Computed values

FeTaNbO₆ [Cm] by DFT (PBEsol) => largest on-site spin moment 3.545 μ_B, mixing enthalpy with respect to C2/m FeNb₂O₆ and C2/m FeTa₂O₆ -0.702 meV/atom
Gd₃Cu₃Sb₄ [I4̄3d], neutral vacancy on the Cu sublattice, 40-atom cell by HSE06 hybrid DFT => largest on-site spin moment 6.919 μ_B
FeSeO₄ [Pmn2₁] by EV93 (remark: not the ground state) => largest on-site spin moment 3.647 μ_B
FeAsO₄ [C2] by PBEsol+SOC => largest on-site spin moment 3.879 μ_B, maximum absolute local orbital moment 0.015 μ_B [expt.: FeAsO4 (P21/c): ordered moment = 4.01 μB (for Fe, 4.2 K, time-of-flight neutron powder diffraction)]
MoZnInF₆ [P312] by N12 => largest on-site spin moment 2.515 μ_B
Gd₂ZrO₅ [Cmcm], (001) surface plane, 16.3 Å film by HSE06 hybrid DFT => largest on-site spin moment 6.912 μ_B
InMnI3 [C2/m], (001) surface, 10.6 Å film by BEEF-vdW (remark: not the ground state) => largest on-site spin moment 4.281 μ_B
Ba₃MnGe₂O₈ [P3̄m1] by r2SCAN meta-GGA => largest on-site spin moment 4.526 μ_B
V3PO7 [R3m], (11-20) surface, 4.0 Å film by HISS => largest on-site spin moment 1.979 μ_B
orthorhombic CuGeO₃ by MVS (remark: not the ground state; doubtful: the run may have ended in a false, metastable or unconverged electronic or spin state) => largest on-site spin moment 0.007 μ_B
KGdPdO₃ [C2/m], (100) surface plane, 6.3 Å film by HSEsol => largest on-site spin moment 6.930 μ_B
Ac2SiBr2, neutral Ac vacancy in a sheet, 35-atom cell by DFT (PBEsol) => largest on-site spin moment 0.202 μ_B
NiGaF₆ [R3̄], (101̄0) surface plane, 7.1 Å film by BEEF-vdW => largest on-site spin moment 2.008 μ_B
SrGa₂B₂O₇ [R32], Ge at the Ga position, 25% Ge by TASK => largest on-site spin moment 0.373 μ_B
Ba₂RuAlO₆ [Fm3̄m] by r2SCAN meta-GGA (remark: not the ground state) => largest on-site spin moment 1.912 μ_B
murdochite-type Mg₆MnO₈ by r2SCAN+rVV10 => largest on-site spin moment 2.844 μ_B
LiCrP₂O₇ [P2₁] by r2SCAN meta-GGA => largest on-site spin moment 2.561 μ_B
HMnNiO₃ [Cmc2₁] by GAM => largest on-site spin moment 3.748 μ_B
Na₂MnSiSe₄ [P4̄] by MS1 => largest on-site spin moment 4.389 μ_B
ordered MnBr₀.₂₅Cl₀.₂₅I₂.₅ [Imm2] by HSE06 hybrid DFT => largest on-site spin moment 4.275 μ_B
Zr₃GeO₈ [I4̄2m], Re at the Zr position (4-fold site), 8.33% Re by HSE06 hybrid DFT (remark: doubtful: two programs disagree under PBEsol) => largest on-site spin moment 0.566 μ_B
BaFeO6I [P312] by DFT (PBEsol) (remark: not the ground state) => largest on-site spin moment 3.886 μ_B
Mn₂GeI₆ [P3̄1m] by r2SCAN meta-GGA (remark: not the ground state) => largest on-site spin moment 4.630 μ_B
BaRuO₄ [P2₁/c] by r2SCAN+rVV10 => largest on-site spin moment 0.915 μ_B